First-principles data

Ge2N2O (space group Cmc21), (010) surface, 11.7 Å film by PBE+D3(BJ) -> ionization energy 6.63 eV
CsNiCl3 (space group P63/mmc) by r2SCAN+rVV10 -> modulus of rigidity (Hill average) 12.43 GPa, VRH Young's modulus 31.61 GPa, elastic modulus C11 39.57 GPa, elastic modulus C12 13.86 GPa, elastic modulus C13 9.27 GPa, elastic modulus C33 66.93 GPa [observed: C11 35.8 GPa (295 K, ultrasonic phase comparison), C13 10 GPa (295 K, ultrasonic phase comparison), C33 62.5 GPa (295 K, ultrasonic phase comparison)]